We ran PW91 on Se2 Ti1 (space group I4̄2d, #122) and found that its average volume per atom is 30.6 Å^3/atom. Experiment gives Se2 Ti1 (P-3m1) a volume of 21.60 Å³/atom (diffraction).
We ran DFT-PBEsol on ordered Al₀.₅Ga₀.₅P₀.₅As₀.₂₅Sb₀.₂₅ (space group P4̄, #81) (2 + 2 superlattice) and found that its average volume per atom is 22.8 Å^3/atom.
When CuAu-ordered In₀.₅Ga₀.₅Sb (space group P4̄m2, #115) (1 + 1 superlattice) is calculated with DFT-r2SCAN, the computed VBM–CBM gap is 0.00 eV. Experimentally, In0.5Ga0.5Sb (alloy, F-43m) has a band gap of 0.43 eV.
When ordered Al₀.₂₅In₀.₂₅Ga₀.₅Sb (space group P222₁, #17) (2 + 2 superlattice) is calculated with DFT-PBEsol, the density of states within about 0.4 eV of the Fermi energy is 0.407 states/eV per atom.